Calculations on CaPdSb₂O₆ (space group R3, No. 146) with HISS yield a calculated minimum direct band gap of 2.715 eV.
With WC, we obtain for OsSbS (space group P2₁/c, No. 14) a calculated minimum direct band gap of 1.284 eV. In the lab, OsSbS (P21/c) shows a band gap of 1.2 eV (thermal gap, from data above 700 K, resistivity vs temperature).
With B1WC, we obtain for nitrogen (space group Cmcm, No. 63) (+3% uniaxial strain along [010]) a calculated minimum direct band gap of 9.278 eV. In experiments on N2 (Pa-3), the optical gap is 8.5 eV (film, 6 K, VUV absorption).
Calculations on Mg2ZnTe3 (space group P63/mcm) with DFT-HSE06 yield a calculated minimum direct band gap of 1.532 eV.
With QSGW, we obtain for TaRhPb (space group F4̄3m, No. 216) a calculated minimum direct band gap of 2.001 eV.
Calculations on VNO (space group I4₁md, No. 109) (on the lattice of NbNO) with DFT-r2SCAN yield a calculated minimum direct band gap of 0.911 eV.
Calculations on RbYTe₂ (space group P3̄m1, No. 164) with DFT-PBEsol yield a calculated minimum direct band gap of 1.538 eV.
Calculations on zinc-blende lanthanum nitride with DFT-HSE06 yield a calculated minimum direct band gap of 3.215 eV.
Calculations on Cs4TlCl5 (space group I4) (+1.2% uniaxial strain along [100]) with DFT (LDA) yield a calculated minimum direct band gap of 4.082 eV.
With HSE06+D3(BJ), we obtain for Sb₃InSe₂S₂Te₂ (space group Cm, No. 8) a calculated minimum direct band gap of 0.787 eV.
With HSEsol, we obtain for zinc-blende ZnSe (space group F-43m) (+1.5% uniaxial strain along [110]) a calculated minimum direct band gap of 2.213 eV. Experiment gives unstrained ZnSe (F-43m) a band gap of 2.58 eV (298 K).
With HSE03, we obtain for Hf₂N₂Te (space group Immm, No. 71) a calculated minimum direct band gap of 1.389 eV.
With DD-r2SCANH, we obtain for Pb₃CdS₂Se₂ (space group R3m, No. 160) (+3.6% shear strain between [11-20] and [1-100]) a calculated minimum direct band gap of 1.206 eV.
Calculations on AgCuAl2O4 (space group P-6m2) with M06-SX yield a calculated minimum direct band gap of 3.879 eV.
With DFT-PBEsol, we obtain for ordered AlP₀.₆As₀.₄ (space group I4̄m2, No. 119) a calculated minimum direct band gap of 1.488 eV.
Calculations on LiO₂Cl (space group C2/c, No. 15) with DFT-HSE06 yield a calculated minimum direct band gap of 4.192 eV.
With AM05, we obtain for rhombohedral bismuth ferrite (space group R3c, No. 161) (-1% biaxial strain in the (10-10) plane) a calculated minimum direct band gap of 0.852 eV.
Calculations on Cd₂Hg₂Zn₃Te₇ (space group R3m, No. 160) with DFT-HSE06 yield a calculated minimum direct band gap of 1.006 eV.
Calculations on RbRhSe₂ (space group R3m, No. 160) with QSGW yield a calculated minimum direct band gap of 2.354 eV.
Calculations on CdZnAl4O8 (space group F-43m) with CAM-B3LYP yield a calculated minimum direct band gap of 8.360 eV.
Calculations on cubic titanium disulfide with DFT-HSE06 yield a calculated minimum direct band gap of 0.235 eV.
Calculations on SrZnOTe (space group P63mc) (-0.75% biaxial strain in the (10-10) plane) with r2SCANh yield a calculated minimum direct band gap of 3.057 eV.
Calculations on SnPtS₂Se₂ (space group P3̄m1, No. 164) (+1% biaxial strain in the (0001) plane) with r2SCAN+D3(BJ) yield a calculated minimum direct band gap of 1.342 eV.
With DFT-HSE06, we obtain for Rb3TaSeTe3 (space group R3m) (on the lattice of K3TaSeTe3) a calculated minimum direct band gap of 2.093 eV.